MnW7O24 (P-1) by r2SCAN+U -> formation energy per atom -2.0 eV atom⁻¹
Y₅NiBi₂ (Pnma, #62) by GGA-PBEsol -> G 32 GPa, Young's modulus 81 GPa
Mo6ZnP (Pm-3) by RPBE (remark: −1.76 eV and −1.46 eV on other faces) -> RPBE ΔE_ads(*N) -1.78 eV
Mg3In3Bi (Cmmm) by r2SCAN+rVV10 -> formation energy per atom -0.1 eV atom⁻¹
SiBrCl (Cmcm, #63), (100)-oriented surface by r2SCAN+rVV10 -> surface energy γ 0.0 J/m^2
spinel ZnSc₂Se₄, (310)-oriented surface by r²SCAN -> surface energy γ 0.6 J/m^2
CaNi5In (R-3m) by r²SCAN -> K0 128 GPa
CuIn₃P₂S₂ (P4̄m2, #115) by HSE -> calculated energy band gap 1.0 eV
beta-GaS (P63/mmc) by DD-RSH-CAM with spin-orbit coupling -> calculated energy band gap 3.0 eV [expt.: band gap 2.59 eV (beta polytype, hexagonal, 77 K)]
RhSb2 (P21/c), (010) surface by r2SCAN+rVV10 -> surface energy γ 1.3 J/m^2
LuNiGa4 (Cmcm) by r²SCAN -> calculated energy band gap 0.0 eV
K₃AlH₆ (P2₁/c, #14) by HSEsol -> calculated min. direct gap 4.01 eV, ρ 1.68 g/cm³, energy above the convex hull of competing phases 12 meV/atom
MnPd₅Cd₄ (P2/m, #10) by r²SCAN -> largest atomic magnetic moment 4.24 Bohr magnetons, magnetization 0.00 T, abs(P(EF)) 0.00 %, energy of the lowest non-ferromagnetic order relative to the ferromagnetic state -68 meV per magnetic atom
SrZrN₂ (P4/nmm, #129) by r²SCAN -> energy above the convex hull of competing phases -88 meV/atom
Cs₂Ni₅Al₂O₆(AsO₄)₂ (P1̄, #2) by r2SCAN+U+rVV10 -> calculated energy band gap 3.3 eV
MgAl₂C₂ (P6₃mc, #186) by r²SCAN -> net spin moment 0.0 μB/atom